First-principles data

Ba₂TiOF₆ [Cc] was studied in DD-r²SCANH with spin-orbit coupling, where its calculated band gap equals 8.34 eV.

Within r²SCANh, Ag₂CdSiTe₄ [I4̄2m] is found to have a calculated band gap of 1.17 eV.

Hf₂Fe₇ [C2/m] was studied in r²SCAN+rVV10, where its calculated band gap equals 0.00 eV.

Within an optimally tuned hybrid with spin-orbit coupling, HfOS [P213] is found to have a calculated band gap of 4.29 eV.

Within DFT-HSE06, Nd2Zr2O7 [Fd-3m] (remark: 4f levels left out) is found to have a calculated band gap of 5.12 eV.

Within HSE06+D3, CdGe₂I₆ [P3̄1m] is found to have a calculated band gap of 2.47 eV.

BiSb₃Se₆ [R3m] was studied in HSE06+D3, where its calculated band gap equals 0.19 eV.

When ZnAl2S4 (Fd-3m) is measured, the band gap is 3.5 eV (single crystal, 300 K, optical absorption edge). Within DFT-HSE06, cubic spinel ZnAl₂S₄ is found to have a calculated band gap of 3.43 eV.

Within DFT-r2SCAN, Zr₆FeSn₂ [P6̄2m] is found to have a calculated band gap of 0.00 eV.

Within G₀W₀@HSE06 with spin-orbit coupling, Hg₃BeSe₄ [I4̄2m] (start: HSE06) is found to have a calculated band gap of 0.96 eV.

Within G0W0 with spin-orbit coupling, Ca₂P₂Se₆ [P2₁/c] is found to have a calculated band gap of 3.71 eV.

CaSb2Te4 [R-3m] was studied in DFT-HSE06, where its calculated band gap equals 1.05 eV.

Zn₂GaPN₄ [I4̄] was studied in DFT-HSE06, where its calculated band gap equals 3.88 eV.

Within DD-r²SCANH with spin-orbit coupling, LaBi5O9 [Cm] is found to have a calculated band gap of 2.43 eV.

Sr₂GdBiO₆ [P2₁/c] was studied in DFT-HSE06, where its calculated band gap equals 3.57 eV.

Sr2MgGe2O7 [P-421m] was studied in r²SCAN+rVV10, where its calculated band gap equals 4.28 eV.

Within DFT-r2SCAN, Li₆ZnGe₂ [P3m1] is found to have a calculated band gap of 0.00 eV.

Experimentally, Bi2Te2S (R-3m) has a band gap of 0.22 eV (polycrystal, from the Seebeck coefficient against temperature). Within DFT-HSE06, tetradymite (Bi₂Te₂S) is found to have a calculated band gap of 0.78 eV.

Na₄PbSi₂Se₆ [C2] was studied in DD-r²SCANH with spin-orbit coupling, where its calculated band gap equals 2.79 eV.

As measured, Sr2PbO4 (orthorhombic Pbam) has a band gap of 1.75 eV (powder, 300 K, UV-Vis diffuse reflectance). Sr₂PbO₄ [Cmce] was studied in DFT-HSE06, where its calculated band gap equals 2.70 eV.

Bi₆ZrO₁₂ [P1] was studied in DFT-HSE06, where its calculated band gap equals 2.57 eV.

Within DFT-r2SCAN, OsGe [P2₁3] is found to have a calculated band gap of 0.44 eV.

Sr₂Cu₂HfSe₅ [C2/m] was studied in DFT-HSE06, where its calculated band gap equals 0.81 eV.

ThSbN [C2/m] was studied in DFT-HSE06, where its calculated band gap equals 0.00 eV.